B1 yttrium nitride, (001) surface plane, 4.9 Å film by HSE06@PBE -> calculated min. direct gap 1.781 eV; vs measured: bulk YN (Fm-3m): smallest direct gap = 1.45 eV (powder, optical absorption edge)
LaYTa2O8 (lanthanum yttrium tantalum oxide) (No. 5) by vdW-DF-cx (remark: doubtful: it includes the strain energy of another functional's geometry) -> heat of formation -3.5 eV/atom
SiGe (No. 53), (100) surface plane, 7.9 Å film, hydrogen-capped by PET-OMAD-S (machine-learned potential) -> surface formation energy with respect to the bulk and H2 molecules 0.226 J/m2
rocksalt lithium chloride (No. 225), neutral Cl monovacancy (VCl), 54-atom cell, Li-rich by PBE -> ΔE_f 0.8 eV
InGaAl2O6 (indium gallium aluminum oxide) (No. 146), neutral interstitial Ga (Ga(i)), 40-atom cell, from the pure elements by revPBE+D3(BJ) (remark: doubtful: it includes the strain energy of another functional's geometry) -> ΔE_f 6.2 eV
zinc-blende ZnSe (F-43m) by LDA (remark: doubtful) -> mean high-frequency relative permittivity 7.507, isotropically averaged refractive index n(λ → ∞) 2.740; vs measured: electronic permittivity = 5.9, refractive index = 2.43 (below the gap)
L21 TiFe2Sn by PBE -> atomic volume 14 Å3/atom; vs measured: volume = 13.96 Å³/atom (diffraction)
intermetallic W4Ag (No. 139), Au replacing Ag (AuAg), 1 in 5 by PBEsol -> near-Fermi-level density of states (DOS, window half-width ≈ 0.4 eV) 0.814 states/eV per atom
Mo3CrN4 (molybdenum chromium nitride) (No. 164), vanadium replacing Cr, 1 in 4 by r²SCAN (remark: doubtful) -> near-Fermi-level density of states (DOS, window half-width ≈ 0.4 eV) 0.441 states/eV per atom
Cd5S4Se (No. 44), (100) surface plane, 6.2 Å film by r²SCAN -> E_surf 0.5 J/m2
Sb2SSeTe (No. 160) by PET-MAD-S 1.6+D3(BJ) (machine-learned potential) -> bulk elastic modulus 37 GPa
intermetallic Al2Ni (No. 164), (11-20) surface plane, 5.6 Å film by PBEsol -> electron work function 4.4 eV
Hf2CN (No. 166), P replacing C (PC), 25% P by PBE -> near-Fermi-level density of states (DOS, window half-width ≈ 0.4 eV) 0.252 states/eV per atom
Ge3Si3N8 (No. 6), O replacing N (ON) (site 8 of 8), 12.5% O by PBEsol -> lattice parameter a 8.098 Å, lattice parameter b 3.018 Å, c 7.825 Å, ⟨d⟩ from the doped site to its 3 NNs 1.905 Å, change in cell volume per atom 1.359 %
In2PAs (No. 160), (11-20) surface plane, 8.6 Å film by PBE -> E_surf 0.5 J/m2
β-Sn3N4 (P63/m) by HSE06@PBE -> calculated min. direct gap 1.310 eV; vs measured: Sn3N4 (γ, spinel, Fd-3m): band gap = 1.55 eV